First-principles data

Si6GeC5 (P31m), +1.5% shear strain between [1-100] and [0001] / B1WC / calculated band gap 2.3 eV
Na2CaSnCl6 (R3) / PET-OMAD-S (machine-learned potential) / shear modulus (Hill average) 8.77 GPa / Young's modulus (Hill average) 23.57 GPa / elastic constant C11 36.93 GPa / elastic constant C12 20.64 GPa / elastic constant C13 20.25 GPa / elastic constant C33 31.04 GPa
MgBeCu2F8 (P-1) / BEEF-vdW / net magnetic moment 0.2 μB/atom
CaMgSi3 (Pmn2_1) / TM / formation energy -0.1 eV/atom
CaReF6 (R-3), +2% biaxial strain in the (11-20) plane, other dimensions held / DFT-PBEsol / mean distance to the nearest neighbour 1.995 Å / shortest distance from Re to its first shell of neighbours 1.958 Å / longest distance from Re to its first shell of neighbours 1.962 Å
V5Ru (Cmmm) / DFT-PBEsol / lowest optical phonon at the zone centre (negative if imaginary) 155.6 cm⁻¹ / electron-phonon coupling constant λ 0.506 / electrons' mean free path at 300 K 5.471 nm
1T-PdSe2 / rVV10 / volume 21 Å³/atom; vs expt.: PdSe2 (Pbca): volume = 21.20 Å³/atom (diffraction)
CoCuAl (P4/nmm) / optB86b-vdW+SOC / density of states within about 0.2 eV of the Fermi level 0.724 states/eV per atom / largest spin moment on one atom 1.304 μB / largest orbital moment on one atom, in size 0.049 μB
Rb2MgGeTe4 (I-42m), +1.6% biaxial strain in the (100) plane / DFT-PBEsol / volume 35 Å³/atom
KMg4As3 (R-3m) / DFT-PBEsol (remark: doubtful) / mean electronic relative permittivity 7.959 / long-wavelength refractive index (mean over directions) 2.821
CsSrCO3F (P-6m2) / DFT (LDA) / calculated smallest direct gap 4.023 eV
NbCu3 (Pm-3m) / SevenNet-0 (machine-learned potential) / longitudinal speed of sound in a polycrystal 4.926 km/s / transverse speed of sound in a polycrystal 2.315 km/s / elastic Debye temperature 325.9 K
Sr2YAgSe4 (P2/m) / GW (G₀W₀@HSE06) / calculated band gap 2.1 eV
Ba2CrVSO5 (I4mm), on the lattice of Ba2CrNbSO5 / OFR2 / largest spin moment on one atom 2.734 μB
Y2Cu3Al (Cm) / DFT-PBEsol / phonon-limited resistivity at 300 K 49 μΩ cm
TaPt (Pmma), +2% uniaxial strain along [001] / DFT-r2SCAN / volume 16 Å³/atom
Mo4S3SeTe4 (P3m1), +1.6% biaxial strain in the (0001) plane, other dimensions held / r2SCAN+rVV10 / mean distance to the nearest neighbour 2.591 Å / shortest distance from S to its first shell of neighbours 2.461 Å / longest distance from S to its first shell of neighbours 2.468 Å
CaPb2MoO6 (C2/m) / DFT-HSE06 / density 7.571 g/cm³ / mean distance to the nearest neighbour 2.059 Å / lattice constant a 9.831 Å / lattice constant b 5.768 Å / lattice constant c 6.028 Å / β of the conventional cell 123.9 °
NiZn3 (I4/mmm) / DFT-r2SCAN / resistivity from phonons at 300 K (in the basal plane) 7.782 μΩ cm / resistivity from phonons at 300 K (along c) 12.59 μΩ cm / electron-phonon coupling constant λ 0.299 / electrons' mean free path at 300 K 12.84 nm
ScPtPdZn (I-4m2) / PET-OMat-S (machine-learned potential) / formation energy -0.9 eV/atom
Cs2Cd2SSe2 (C2/m), +1% biaxial strain in the (100) plane / GW (G₀W₀@r2SCAN) / calculated band gap 2.7 eV
CsKLi2Cl4 (Cmmm) / HISS+SOC / volume 30 Å³/atom
Zn2InPN4 (I-4) / optB86b-vdW+U / mean electron effective mass 0.26 m_e
Sr3GeO4 (Amm2) / evGW0@r2SCAN / calculated smallest direct gap 3.575 eV